Computed values

| formula | space group | case | method | remark | result | expt. |
|---|---|---|---|---|---|---|
| Al3AgY4 | I4/mmm | - | r2SCAN+D3(BJ)-ATM | - | calculated band-gap energy 0.0 eV | - |
| TiAu2 | I4/mmm | - | r²SCAN | - | E_form -0.5 eV atom⁻¹ | - |
| Ca2CuO3 | Immm | - | PET-MAD-S 1.6 (machine-learned potential) | without LO-TO splitting | ω_max(Γ) 655 cm⁻¹ | highest zone-centre phonon = 670 cm⁻¹ (powder, FTIR transmission) |
| CaSr5O6 | C2/m | - | r²SCAN | doubtful | average electron effective mass 0.52 mₑ | - |
| In3BNSb3 | R3m | - | PET-OMat-S (machine-learned potential) | - | elastic constant C44 17.30 GPa; Hill-averaged Poisson ratio 0.353; Vickers hardness (empirical model) 2.129 GPa; longitudinal sound speed in the polycrystalline material 3.223 km s⁻¹; transverse wave speed cT in a polycrystalline solid 1.537 km s⁻¹; θD from the mean sound velocity 174.7 K | - |
| TiS | P63/mmc | -3.6% uniaxial strain along [1-100] | DFT-LDA | - | average volume per atom 14 Å³/atom | unstrained TiS (P63/mmc): volume = 15.18 Å³/atom (diffraction) |
| GaSc2N3 | Immm | ε_biax = -1.2% in the (001) plane | r²SCAN | - | average volume per atom 11 Å³/atom | - |
| Ga2In2PSb3 | P3m1 | - | r²SCAN | without LO-TO splitting | ω_max(Γ) 328 cm⁻¹ | - |
| BiIrPb2O6 | R-3 | - | GGA-PBEsol | without LO-TO splitting | ω_max(Γ) 631 cm⁻¹ | - |
| stannite ZnCu2GeS4 | I-42m | - | M05-2X | - | calculated band-gap energy 4.5 eV | band gap = 2.25 eV (stannite, 300 K, direct) |
| CrMn2Ni | Fm-3m | +3.6% biaxial strain in the (001) plane | r²SCAN | - | lowest zone-center optical phonon frequency (negative if imaginary) 143.6 cm⁻¹ | - |
| La2YLuPSbBi2 | Pm | - | BEEF-vdW | - | average DOS within approximately ±0.4 eV of the Fermi level 0.226 states/eV per atom | - |
| W3CrSi2C6 | P3m1 | - | GGA-PBEsol | - | average DOS within approximately ±0.4 eV of the Fermi level 0.493 states/eV per atom; spin polarisation near the Fermi level 6.49 %; G_VRH 62.35 GPa; isotropic Young's modulus in the Voigt–Reuss–Hill (VRH) scheme 170.6 GPa; elastic constant C11 324.6 GPa; elastic constant C12 109.9 GPa | - |
| SrPbF6 | R-3 | - | GGA-PBEsol | - | average volume per atom 14 Å³/atom | SrPbF6 (P42/mmc): volume = 15.20 Å³/atom (diffraction) |
| SnIrNb6 | Pm-3 | - | PET-MAD-S 1.6 (machine-learned potential) | - | average volume per atom 18 Å³/atom | - |
| TlRb2PO4 | Imm2 | - | HSE | - | calculated band-gap energy 5.1 eV | - |
| SnRuLa | P4/nmm | - | GGA-PBEsol | - | ρλ perpendicular to the c-axis 16.50 10⁻¹⁶ Ω m²; ρ × λ parallel to the c axis 16.11 10⁻¹⁶ Ω m²; Hill-averaged Poisson ratio 0.336 | - |
| MgNaRbO2 | C2/c | pressurized to 15 GPa | r²SCAN | without LO-TO splitting | ω_max(Γ) 723 cm⁻¹ | - |
| WTaGeSi3 | P4mm | ε_biax = +0.8% in the (100) plane | AM05 | - | average DOS within approximately ±0.2 eV of the Fermi level 0.236 states/eV per atom | - |
| GaRhRuZr | F-43m | - | PET-OMat-S (machine-learned potential) | - | E_form -0.7 eV atom⁻¹ | - |
| RuHf2 | I4/mmm | - | vdW-DF3-opt1 | - | average DOS within approximately ±0.2 eV of the Fermi level 0.957 states/eV per atom; average band velocity magnitude at EF 3.476 10⁵ m/s | - |
| AuMoTi | P4/nmm | at the lattice parameters of TiNbAu | GGA-PBEsol | - | ρ × λ parallel to the c axis 16.50 10⁻¹⁶ Ω m² | - |
| Cu2CsF3 | Immm | - | DD-r2SCANH | - | calculated band-gap energy 3.3 eV | - |
| SrCaZnS3 | C2/c | - | GGA-PBEsol | - | mean distance between the zinc site and the 6 closest atoms 2.683 angstrom | - |